Calculated properties

Q: What does OFR2 give for 4H-silicon carbide ((10-10) biaxial strain, ε = -1.5%)?
A: The V/N is 10 Å^3/atom.
When unstrained SiC (R3m) is measured, the volume is 10.36 Å³/atom (diffraction).

Q: What does HISS give for GeO4Ti in I-4m2 ((110) biaxial strain, ε = -2.4%)?
A: The calculated electronic band gap is 4.9 eV.

Task: estimate the GGA-PBEsol result for AlIrV6 in Pm-3.
Answer: density of states within about 0.2 eV of the Fermi energy 0.936 states/eV per atom, Voigt–Reuss–Hill shear modulus 101.4 GPa, Young's modulus E in the Hill approximation 263.0 GPa, C11 383.2 GPa, C12 132.4 GPa and C44 87.88 GPa

Task: estimate the HSEsol result for zircon-type ZrSiO4.
Answer: V/N 11 Å^3/atom
Experimentally, it has a volume of 10.91 Å³/atom (diffraction).

Q: What does r²SCAN give for Rb2Zn2OSe2 in C2/m (+2% uniaxial strain along [100])?
A: The V/N is 24 Å^3/atom.

Task: estimate the GGA-PBEsol result for AlW3Zr2 in R-3m (remark: without LO-TO splitting).
Answer: highest-frequency Γ mode without LO–TO splitting 420 cm^-1

Task: estimate the GGA-PBEsol result for Cd2SiTe4 in I-42m (remark: doubtful).
Answer: electron band mass 0.16 m₀

Q: What does HSE06 give for MnPtTe4 in P2/m (remark: not the ground state)?
A: The net magnetic moment μ is 0.6 μB/atom.